tetragonal ordered BaS0.25Se0.75 (P4/mmm, #123) | TM (remark: doubtful) | electron effective mass 0.42 mₑ
trigonal MoSiGe (P3212, #153) | PET-OMat-S+D3(BJ) (machine-learned potential) (remark: without LO-TO splitting) | top zone-centre optical mode 367 1/cm
Mo3WS12 (P1) | HSE06 (remark: doubtful: it relaxed to a cell whose proportions differ from the given one's by over 8%) | electron effective mass 0.95 mₑ
tetragonal Sc2TiZn (P4/mmm, #123) | MACE-MPA-0 (machine-learned potential) | mean atomic volume 19.6 Å³/atom
orthorhombic Al4CO4 (Cmc21, #36), +0.5% (001) biaxial strain | r2SCAN+D3(BJ)-ATM | mean atomic volume 12.4 Å³/atom [measured: unstrained Al4CO4 (Cmc21): volume = 12.46 Å³/atom (diffraction)]
orthorhombic Ir2Pt (Immm, #71), in the unit cell of Ir2Ni | r2SCAN (remark: without LO-TO splitting) | top zone-centre optical mode 222 1/cm
tetragonal BaFe2SbAs (I4mm, #107) | PBEsol | calculated Eg 0.00 eV
tetragonal Lu5In (P4/mmm, #123) | r2SCAN | lowest ω_opt(Γ) (< 0 if imaginary) 47.41 1/cm